crystal, space group, system, functional, cell volume per atom [Å3/atom], observed
BeHg4Se5, I-4, -2% biaxial strain in the (001) plane, PET-OMAD-S (machine-learned potential), 25.4, -
W3Ta2, R-3m, -, HSE06 hybrid DFT, 16.5, -
As4Te3, R-3m, -, r2SCAN meta-GGA, 26.7, -
HfSe2, R-3m, -1.5% biaxial strain in the (0001) plane, rev-vdW-DF2, 25.2, -
ZnAgCd, P-6m2, -, PET-MAD-S 1.6 (machine-learned potential), 17.5, -
GaV, Cmcm, -1.5% biaxial strain in the (001) plane, r2SCAN meta-GGA, 13.7, -
SnSi2, C2/m, -, r2SCAN meta-GGA, 24.4, -
Zn4Mg2Se3S2Te, P1, -, PET-MAD-S 1.6 (machine-learned potential), 23.7, -
Ca2BaP2, P-3m1, -1.5% uniaxial strain along [11-20], r2SCANh, 30.7, -
TaVSn2, I4mm, at 1 GPa, HSE06 hybrid DFT, 20.4, -
Mo3Ti, Immm, -, HSE12s, 15.3, -
RuGe2, C2/m, -, HSE06 hybrid DFT, 15.3, -
BeO, P42/mnm, +1.2% biaxial strain in the (001) plane, PET-OMat-S+D3(BJ) (machine-learned potential), 7.3, unstrained BeO (P42/mnm): volume = 6.97 Å³/atom (diffraction)
K2NaCl3, I4/mmm, -, MS0, 28.5, -
AlRuBiLaO6, R3, at 12 GPa, SevenNet-0 (machine-learned potential), 11.2, -
ZrS2, C2/m, -, SCAN+rVV10, 22.7, -
HfWSi, Pnma, -, r2SCAN meta-GGA, 16.4, -
AlCuBaSi2, I-4m2, +1.6% uniaxial strain along [001], DFT (PBEsol), 19.3, -
HgCd3S2Se2, R3m, -, optB88-vdW, 28.3, -
In3N2As, P3m1, -, DFT (PBEsol), 19.1, -
Ta2AuZn, P4/mmm, -, HSEsol, 16.2, -
AuNi2Sn, P4/mmm, -, DFT (PBEsol), 14.2, -
Ga3IrFeTi3, P-6, -, DFT (PBEsol), 14.7, -
Al2Ti2Zr, P4/mbm, -, HSE06 hybrid DFT, 17.7, -